{"compound": "Ni₂In₃", "space_group": "P3̄m1", "method": "PET-OMat-S (machine-learned potential)", "remark": "without LO-TO splitting", "highest zone-center phonon frequency [cm-1]": 209}
{"compound": "HfRuTi₂O₈", "space_group": "P2", "method": "PET-OMat-S (machine-learned potential)", "remark": "without LO-TO splitting", "highest zone-center phonon frequency [cm-1]": 773}
{"compound": "Cd3ZnSe4", "space_group": "Pm", "method": "Stillinger-Weber (force field)", "remark": "without LO-TO splitting", "highest zone-center phonon frequency [cm-1]": 304}
{"compound": "zinc selenide (ZnSe)", "system": "with the lattice vectors of ZnS", "measured": "unstrained ZnSe (zinc blende, F-43m): highest zone-centre phonon 205 cm⁻¹ (powder, 300 K, Raman scattering)", "method": "PBE", "remark": "without LO-TO splitting", "highest zone-center phonon frequency [cm-1]": 254}
{"compound": "ZrTi₅C₂N₂", "space_group": "C2", "method": "GFN1-xTB (tight binding)", "remark": "without LO-TO splitting", "highest zone-center phonon frequency [cm-1]": 558}
{"compound": "gallium selenide (GaSe)", "system": "2D slab, biaxial strain ε∥ = +0.75%", "method": "r2SCAN", "remark": "without LO-TO splitting", "highest zone-center phonon frequency [cm-1]": 305}
{"compound": "ScZnAlO₄", "space_group": "R3m", "system": "biaxial ε∥ = +1%, (0001) plane", "method": "PET-OMAD-S (machine-learned potential)", "remark": "without LO-TO splitting", "highest zone-center phonon frequency [cm-1]": 689}
{"compound": "AgCrSeTe", "space_group": "R3m", "method": "LDA", "remark": "without LO-TO splitting", "highest zone-center phonon frequency [cm-1]": 260}
{"compound": "Pb₂BiTaO₆", "space_group": "P4/mmm", "method": "MACE-MPA-0 (machine-learned potential)", "remark": "without LO-TO splitting", "highest zone-center phonon frequency [cm-1]": 759}
{"compound": "Na₂Pt", "space_group": "P6₃/mmc", "system": "(101̄0) biaxial strain, ε∥ = +1.5%, ε⊥ = 0", "method": "PBE", "remark": "without LO-TO splitting", "highest zone-center phonon frequency [cm-1]": 216}
{"compound": "In₃AlP₃Sb", "space_group": "Amm2", "method": "r2SCAN", "remark": "without LO-TO splitting", "highest zone-center phonon frequency [cm-1]": 410}
{"compound": "Cd₂Ag₃In₃", "space_group": "P6̄m2", "method": "PET-MAD-S 1.6 (machine-learned potential)", "remark": "without LO-TO splitting", "highest zone-center phonon frequency [cm-1]": 151}
{"compound": "TaTiSi2", "space_group": "Cmmm", "system": "-1% biaxial strain in the (001) plane", "method": "PBEsol", "remark": "without LO-TO splitting", "highest zone-center phonon frequency [cm-1]": 381}
{"compound": "hafnium titanate (HfTiO₄)", "space_group": "I4̄m2", "method": "MACE-MPA-0 (machine-learned potential)", "remark": "without LO-TO splitting", "highest zone-center phonon frequency [cm-1]": 608}
{"compound": "NbWTe₄", "system": "2D slab", "method": "PBE", "remark": "without LO-TO splitting", "highest zone-center phonon frequency [cm-1]": 260}
{"compound": "LiCuBr2", "space_group": "P4/mmm", "method": "PBE", "remark": "without LO-TO splitting", "highest zone-center phonon frequency [cm-1]": 167}